Simulation summary

Si3C2Ge (I-4m2) by PET-MAD-S 1.6 (machine-learned potential) => shear modulus (VRH average) 97.18 GPa, Hill-averaged Young's modulus 243.2 GPa, elastic constant C11 272.8 GPa, elastic constant C12 97.15 GPa, elastic constant C13 108.8 GPa, elastic constant C33 294.5 GPa
Mg3Zn4CdS8 (Pm) by PET-OMAD-S+D3(BJ) (machine-learned potential) => shear modulus (VRH average) 21.76 GPa, Hill-averaged Young's modulus 59.10 GPa, largest normal-mode wavenumber at the simulation cell's Brillouin-zone center 405.2 cm^-1, enthalpy of mixing ΔH_mix from the Pm end members Mg3Zn5S8 and Mg3Cd5S8 4.415 meV/atom, Voigt-Reuss-Hill Poisson ratio ν_VRH 0.358, polycrystalline longitudinal sound velocity 5.258 km/s
cuprite (Cu2O) by DFT (PBE) => shear modulus (VRH average) 8.08 GPa, Hill-averaged Young's modulus 23.65 GPa, elastic constant C11 122.5 GPa, elastic constant C12 104.4 GPa, elastic constant C44 7.49 GPa, Voigt-Reuss-Hill Poisson ratio ν_VRH 0.464 [expt.: shear modulus = 10.35 GPa (cuprite), Young's modulus = 30.1 GPa, C11 = 126.1 GPa (cuprite, 293 K), C12 = 108.6 GPa (cuprite, 293 K), C44 = 12.1 GPa (pulse-echo), Poisson's ratio = 0.453 (Cu2O type, 293 K, Hill average from single-crystal elastic constants, ultrasonic pulse)]
Ba4TiNbSn2O12 (I4/mmm) by MACE-MPA-0 (machine-learned potential) => shear modulus (VRH average) 85.90 GPa, Hill-averaged Young's modulus 211.0 GPa, largest normal-mode wavenumber at the simulation cell's Brillouin-zone center 655.8 cm^-1, enthalpy of mixing ΔH_mix from the P4/mmm end members Ba2TiSnO6 and Ba2NbSnO6 -32.88 meV/atom, Voigt-Reuss-Hill Poisson ratio ν_VRH 0.228, polycrystalline longitudinal sound velocity 6.126 km/s
Ga4Al2SbP2N3 (Pm) by PET-MAD-S 1.6 (machine-learned potential) => shear modulus (VRH average) 51.71 GPa, Hill-averaged Young's modulus 131.6 GPa, largest normal-mode wavenumber at the simulation cell's Brillouin-zone center 684.2 cm^-1
Sn4S5Se3 (R3m) by PET-OMat-S (machine-learned potential) => shear modulus (VRH average) 24.23 GPa, Hill-averaged Young's modulus 59.40 GPa, elastic constant C11 71.99 GPa, elastic constant C12 21.07 GPa, elastic constant C13 15.38 GPa, elastic constant C33 77.45 GPa
Y2STe2 (Amm2) by DFT-LDA => shear modulus (VRH average) 16.59 GPa, Hill-averaged Young's modulus 45.21 GPa, Voigt-Reuss-Hill Poisson ratio ν_VRH 0.363, polycrystalline longitudinal sound velocity 3.992 km/s, transverse acoustic velocity vT in polycrystalline form 1.853 km/s, Debye temperature ΘD from the average sound velocity 195.7 K
Mo3S4SeTe (Cm) by PET-OMat-S+D3(BJ) (machine-learned potential) => shear modulus (VRH average) 35.94 GPa, Hill-averaged Young's modulus 89.49 GPa, Voigt-Reuss-Hill Poisson ratio ν_VRH 0.245
RuRh2Al3 (P-3m1) by MACE-MPA-0 (machine-learned potential) => shear modulus (VRH average) 128.8 GPa, Hill-averaged Young's modulus 320.7 GPa, largest normal-mode wavenumber at the simulation cell's Brillouin-zone center 313.9 cm^-1, enthalpy of mixing ΔH_mix from the Pm-3m end members RuAl and RhAl -30.56 meV/atom, Voigt-Reuss-Hill Poisson ratio ν_VRH 0.245, polycrystalline longitudinal sound velocity 6.926 km/s
InVC2 (P6_3mc) by DFT (PBEsol) => shear modulus (VRH average) 46.16 GPa, Hill-averaged Young's modulus 125.3 GPa, elastic constant C11 228.8 GPa, elastic constant C12 133.4 GPa, elastic constant C13 92.69 GPa
In3NPSb (P3m1) by PET-OMAD-S (machine-learned potential) => shear modulus (VRH average) 19.34 GPa, Hill-averaged Young's modulus 52.61 GPa, elastic constant C11 85.40 GPa, elastic constant C12 51.73 GPa, elastic constant C13 42.61 GPa, elastic constant C33 123.0 GPa
HfSnGe2O8 (I-4) by MACE-MPA-0 (machine-learned potential) => shear modulus (VRH average) 71.79 GPa, Hill-averaged Young's modulus 192.1 GPa, elastic constant C11 388.8 GPa, elastic constant C12 162.9 GPa, elastic constant C13 122.1 GPa, elastic constant C33 244.5 GPa
TiTa2W3 (P2/m) by PET-OMAD-S (machine-learned potential) => shear modulus (VRH average) 54.47 GPa, Hill-averaged Young's modulus 150.7 GPa, Voigt-Reuss-Hill Poisson ratio ν_VRH 0.384, polycrystalline longitudinal sound velocity 4.196 km/s, transverse acoustic velocity vT in polycrystalline form 1.823 km/s, Debye temperature ΘD from the average sound velocity 242.1 K
NbVO5 (Cc) by MACE-MPA-0 (machine-learned potential) => shear modulus (VRH average) 54.18 GPa, Hill-averaged Young's modulus 136.5 GPa
Hf2ZrTi3NiAl2 (Pm) by SevenNet-0 (machine-learned potential) => shear modulus (VRH average) 17.94 GPa, Hill-averaged Young's modulus 50.83 GPa, largest normal-mode wavenumber at the simulation cell's Brillouin-zone center 275.4 cm^-1, enthalpy of mixing ΔH_mix from the Amm2 end members Hf3Ti3NiAl2 and Zr3Ti3NiAl2 4.454 meV/atom
Na2TaNbO6 (Fm-3m) by MACE-MPA-0+D3(BJ) (machine-learned potential) => shear modulus (VRH average) 101.0 GPa, Hill-averaged Young's modulus 256.9 GPa, elastic constant C11 412.5 GPa, elastic constant C12 76.01 GPa, elastic constant C44 70.81 GPa, largest normal-mode wavenumber at the simulation cell's Brillouin-zone center 955.4 cm^-1
BiSbSeTe2 (Cm) by PET-MAD-S 1.6 (machine-learned potential) => shear modulus (VRH average) 13.67 GPa, Hill-averaged Young's modulus 34.01 GPa, Voigt-Reuss-Hill Poisson ratio ν_VRH 0.244, polycrystalline longitudinal sound velocity 2.456 km/s, transverse acoustic velocity vT in polycrystalline form 1.430 km/s, Debye temperature ΘD from the average sound velocity 147.2 K
Mn3CoIr2Ge6 (Cmmm) by MACE-MPA-0 (machine-learned potential) => shear modulus (VRH average) 72.06 GPa, Hill-averaged Young's modulus 184.2 GPa, largest normal-mode wavenumber at the simulation cell's Brillouin-zone center 273.3 cm^-1, Voigt-Reuss-Hill Poisson ratio ν_VRH 0.278, polycrystalline longitudinal sound velocity 5.029 km/s, transverse acoustic velocity vT in polycrystalline form 2.787 km/s
InAlO3 (R3c) by DFT (PBE) => shear modulus (VRH average) 94.38 GPa, Hill-averaged Young's modulus 238.4 GPa, elastic constant C11 351.5 GPa, elastic constant C12 142.9 GPa, elastic constant C13 81.37 GPa, elastic constant C33 239.5 GPa
PtPd2NiGe4 (Pm) by PET-OMat-S (machine-learned potential) => shear modulus (VRH average) 44.51 GPa, Hill-averaged Young's modulus 119.4 GPa
WMoN2 (P3m1) by PET-OMat-S (machine-learned potential) => shear modulus (VRH average) 205.6 GPa, Hill-averaged Young's modulus 520.2 GPa, elastic constant C11 620.0 GPa, elastic constant C12 253.0 GPa, elastic constant C13 210.3 GPa, elastic constant C33 737.8 GPa
Be2Pb2AsP3 (R3m) by PET-OMAD-S (machine-learned potential) => shear modulus (VRH average) 32.57 GPa, Hill-averaged Young's modulus 83.62 GPa, elastic constant C11 111.6 GPa, elastic constant C12 38.26 GPa, elastic constant C13 36.98 GPa, elastic constant C33 133.5 GPa
CaMg3H8 (Immm) by DFT (PBEsol) => shear modulus (VRH average) 20.83 GPa, Hill-averaged Young's modulus 54.39 GPa, enthalpy of mixing ΔH_mix from the P42/mnm end members MgH2 and CaH2 12.66 meV/atom, Voigt-Reuss-Hill Poisson ratio ν_VRH 0.305, polycrystalline longitudinal sound velocity 7.060 km/s, transverse acoustic velocity vT in polycrystalline form 3.737 km/s
Y2ScInN4 (R-3m) by SevenNet-l3i5 (machine-learned potential) => shear modulus (VRH average) 95.41 GPa, Hill-averaged Young's modulus 242.1 GPa, elastic constant C11 314.7 GPa, elastic constant C12 117.5 GPa, elastic constant C13 99.47 GPa, elastic constant C33 308.6 GPa
TaAs (I4_1md) by PET-OMat-S (machine-learned potential) => shear modulus (VRH average) 94.66 GPa, Hill-averaged Young's modulus 240.6 GPa, Voigt-Reuss-Hill Poisson ratio ν_VRH 0.271, polycrystalline longitudinal sound velocity 4.998 km/s, transverse acoustic velocity vT in polycrystalline form 2.803 km/s, Debye temperature ΘD from the average sound velocity 356.8 K
IrCoNiCu (Pmm2) by PET-OMat-S (machine-learned potential) => shear modulus (VRH average) 97.15 GPa, Hill-averaged Young's modulus 248.7 GPa, Voigt-Reuss-Hill Poisson ratio ν_VRH 0.280, polycrystalline longitudinal sound velocity 4.968 km/s, transverse acoustic velocity vT in polycrystalline form 2.746 km/s, Debye temperature ΘD from the average sound velocity 397.5 K
Ga2Sc3InN6 (Cm) by PET-OMAD-S (machine-learned potential) => shear modulus (VRH average) 115.8 GPa, Hill-averaged Young's modulus 289.3 GPa, largest normal-mode wavenumber at the simulation cell's Brillouin-zone center 672.6 cm^-1, Voigt-Reuss-Hill Poisson ratio ν_VRH 0.250, polycrystalline longitudinal sound velocity 7.599 km/s, transverse acoustic velocity vT in polycrystalline form 4.390 km/s
Sn3Ge4C3 (Cm) by MACE-MPA-0 (machine-learned potential) => shear modulus (VRH average) 32.44 GPa, Hill-averaged Young's modulus 87.72 GPa, largest normal-mode wavenumber at the simulation cell's Brillouin-zone center 498.0 cm^-1, Voigt-Reuss-Hill Poisson ratio ν_VRH 0.352, estimated Vickers hardness (empirical correlation) 4.898 GPa, polycrystalline longitudinal sound velocity 4.827 km/s
Ni4P2SbAsS4 (P1) by SevenNet-l3i5 (machine-learned potential) => shear modulus (VRH average) 37.18 GPa, Hill-averaged Young's modulus 100.0 GPa, largest normal-mode wavenumber at the simulation cell's Brillouin-zone center 409.1 cm^-1, enthalpy of mixing ΔH_mix from the P21 end members Ni2PAsS2 and Ni2PSbS2 3.955 meV/atom
CuAu-ordered InGaP2 (P-4m2) by DFT (PBEsol) (remark: doubtful) => shear modulus (VRH average) 40.41 GPa, Hill-averaged Young's modulus 103.9 GPa, Voigt-Reuss-Hill Poisson ratio ν_VRH 0.286, polycrystalline longitudinal sound velocity 5.455 km/s, transverse acoustic velocity vT in polycrystalline form 2.987 km/s, Debye temperature ΘD from the average sound velocity 350.8 K
Fe2Co4Ni (C2/m) by PET-OMat-S (machine-learned potential) => shear modulus (VRH average) 60.15 GPa, Hill-averaged Young's modulus 161.3 GPa, Voigt-Reuss-Hill Poisson ratio ν_VRH 0.341, polycrystalline longitudinal sound velocity 5.357 km/s, transverse acoustic velocity vT in polycrystalline form 2.633 km/s, Debye temperature ΘD from the average sound velocity 394.6 K
ScGaAl2O6 (R3) by DFT-LDA => shear modulus (VRH average) 110.8 GPa, Hill-averaged Young's modulus 286.4 GPa, elastic constant C11 409.0 GPa, elastic constant C12 180.7 GPa, elastic constant C13 133.2 GPa, elastic constant C33 364.7 GPa